DFT results

PBEsol predicts that CoPd in P3m1 has a net magnetic moment μ of 1.09 Bohr magnetons per atom. In experiments on CoPd (Fm-3m), the saturation moment per atom is 1.16 μB (extrapolated to 0 K and infinite field, magnetic induction).
PBE predicts that Pb2SnHfO6 in P4/mmm has an electron effective mass of 0.28 m_0.
MACE-MPA-0 (machine-learned potential) predicts that TiW2 in Cmmm (+1.5% biaxial strain in the (001) plane, other dimensions held) has a ΔE vs. the undeformed cell of 11.77 meV/atom and an average in-plane stress (σ_xx + σ_yy)/2 (tensile > 0) of 7.485 GPa.
EAM (force field) gives WMo2 in P-3m1 (-1.5% uniaxial strain along [0001]) (remark: without LO-TO splitting) a maximum zone-center phonon frequency (no LO-TO splitting) of 254 cm^-1.
GW (G0W0@PBEsol) gives Al5GaN6 in P4/mmm a theoretical lowest direct band-gap energy E_dir of 4.887 eV.
PBEsol predicts that ordered CsPbCl1.5Br1.5 in P-4m2 (+2% biaxial strain in the (001) plane) has a (001) out-of-plane strain of -0.506 %.
PBEsol predicts that Li2O in Pn-3m has a lowest zone-center optical phonon frequency (negative if imaginary) of -75.53 cm^-1.
r2SCAN gives rock-salt RbCl (remark: without LO-TO splitting) a maximum zone-center phonon frequency (no LO-TO splitting) of 120 cm^-1. Experimentally, RbCl (Fm-3m) has a highest zone-centre phonon of 118 cm⁻¹ (film, far-infrared transmission).
HSE06 gives rutile TiO2 in P4_2/mnm (-2% uniaxial strain along [001]) a theoretical band gap of 3.37 eV. Experiment gives unstrained TiO2 (rutile, P42/mnm) a band gap of 3.03 eV.
RPBE predicts that an ultrathin sheet of CdF2 (+3.2% uniaxial strain along a shortest lattice vector, other dimensions held) has a theoretical lowest direct band-gap energy E_dir of 3.930 eV.
r2SCAN predicts that Ca2ScTaO6 in Pmm2 (on the lattice of Pb2ScTaO6) has a theoretical band gap of 3.28 eV.
MACE-MPA-0 (machine-learned potential) predicts that CrFeGa2 in P4/mmm (+0.8% uniaxial strain along [110]) has a ΔE vs. the undeformed cell of 0.384 meV/atom and a uniaxial stress σ (positive in tension) of 1.134 GPa.